Computed values

TaNbN2 in C2/m, +4.5% shear strain between [001] and [010] by r2SCAN -> density of states within about 0.2 eV of the Fermi level 0.306 states/eV per atom, energy relative to the unstrained cell 10.88 meV/atom, shear stress 7.111 GPa
MoSi (molybdenum silicide) in No. 65, fixed TiSi cell by revPBE -> density of states within about 0.2 eV of the Fermi level 0.934 states/eV per atom
GeBiGaS4 in No. 119, 1 GPa by PBEsol -> density of states within about 0.2 eV of the Fermi level 0.157 states/eV per atom
L10 TiGa in P4/mmm, +2.4% biaxial strain in the (001) plane by PBE -> density of states within about 0.2 eV of the Fermi level 0.778 states/eV per atom, mean Fermi velocity 3.996 10⁵ m/s, energy relative to the unstrained cell 9.656 meV/atom, mean in-plane stress, positive in tension 3.806 GPa
Nb3Ti2N5 (niobium titanium nitride) in No. 139, fixed Hf3Ti2N5 cell by PBEsol -> density of states within about 0.2 eV of the Fermi level 0.468 states/eV per atom
Ba2Ag2CSe in No. 187, 0.5 GPa by TPSS (remark: doubtful) -> density of states within about 0.2 eV of the Fermi level 0.088 states/eV per atom
intermetallic Ag3CuNi2Sn2 in No. 115, -0.8% [100] uniaxial strain by LDA -> density of states within about 0.2 eV of the Fermi level 0.462 states/eV per atom
BAlAsSb in No. 160 by rSCAN -> density of states within about 0.2 eV of the Fermi level 0.140 states/eV per atom
intermetallic Ni6GaAl in No. 123 by PBE -> density of states within about 0.2 eV of the Fermi level 0.779 states/eV per atom, spin polarisation near the Fermi level -50.81 %, largest spin moment on one atom 0.269 μB
intermetallic Au4SnBi in No. 146, 8 GPa by PBEsol -> density of states within about 0.2 eV of the Fermi level 0.328 states/eV per atom
intermetallic TiCo2Al in No. 123, (001)-plane biaxial strain: -1% by PBE -> density of states within about 0.2 eV of the Fermi level 0.573 states/eV per atom, mean Fermi velocity 2.869 10⁵ m/s, spin polarisation near the Fermi level 40.25 %, largest spin moment on one atom 0.624 μB, energy relative to the unstrained cell 2.382 meV/atom, mean in-plane stress, positive in tension -2.996 GPa [measured: unstrained TiCo2Al (Fm-3m): ordered moment = 0.35 μB (for Co)]
TiBiRu2O6 (titanium bismuth ruthenium oxide) in No. 146 by PBE -> density of states within about 0.2 eV of the Fermi level 0.704 states/eV per atom
TiGeSi in Fdd2, at 1.5 GPa by PBE -> density of states within about 0.2 eV of the Fermi level 0.369 states/eV per atom
intermetallic TiCo in No. 129 by PBEsol -> density of states within about 0.2 eV of the Fermi level 1.170 states/eV per atom, mean Fermi velocity 2.072 10⁵ m/s, spin polarisation near the Fermi level -10.72 %, largest spin moment on one atom 0.980 μB
VTiSi2 (vanadium titanium silicide) in No. 47 by LDA -> density of states within about 0.2 eV of the Fermi level 0.682 states/eV per atom, mean Fermi velocity 3.888 10⁵ m/s
Re2Pt2SnSb (rhenium platinum tin antimonide) in No. 160 by PBEsol -> density of states within about 0.2 eV of the Fermi level 1.089 states/eV per atom, spin polarisation near the Fermi level -0.04 %, largest spin moment on one atom 1.391 μB
V2Se5 (vanadium selenide) in No. 139 by PBE -> density of states within about 0.2 eV of the Fermi level 0.778 states/eV per atom
Mo in Im-3m by LDA -> density of states within about 0.2 eV of the Fermi level 0.618 states/eV per atom, mean Fermi velocity 8.160 10⁵ m/s, shear modulus (Hill average) 128.8 GPa, Young's modulus (Hill average) 336.7 GPa, elastic constant C11 511.4 GPa, elastic constant C12 181.2 GPa [measured: shear modulus = 126 GPa (polycrystal, 293 K), Young's modulus = 330 GPa (annealed), C11 = 465 GPa (body-centered cubic, quoted earlier experiment), C12 = 176 GPa (single crystal, 293 K, ultrasonic)]
PbSi2 (lead silicide) in No. 12, fixed SnSi2 cell by MS2 (remark: doubtful) -> density of states within about 0.2 eV of the Fermi level 0.030 states/eV per atom
C15 ZrV2 in No. 227, (110) in-plane biaxial strain of +1%, no out-of-plane cell relaxation by AM05 -> density of states within about 0.2 eV of the Fermi level 1.994 states/eV per atom
L12 PtNi3 by PBEsol -> density of states within about 0.2 eV of the Fermi level 1.628 states/eV per atom, mean Fermi velocity 2.562 10⁵ m/s, spin polarisation near the Fermi level -69.85 %, largest spin moment on one atom 0.779 μB
HfCrN2 (hafnium chromium nitride) in No. 164 by PBEsol -> density of states within about 0.2 eV of the Fermi level 0.327 states/eV per atom, mean Fermi velocity 3.820 10⁵ m/s, spin polarisation near the Fermi level 31.75 %, largest spin moment on one atom 2.262 μB
intermetallic IrCuAl6 in No. 187 by revTPSS -> density of states within about 0.2 eV of the Fermi level 0.327 states/eV per atom
intermetallic MnFePt6 in No. 225 by LDA (remark: not the ground state) -> density of states within about 0.2 eV of the Fermi level 0.902 states/eV per atom, largest spin moment on one atom 3.492 μB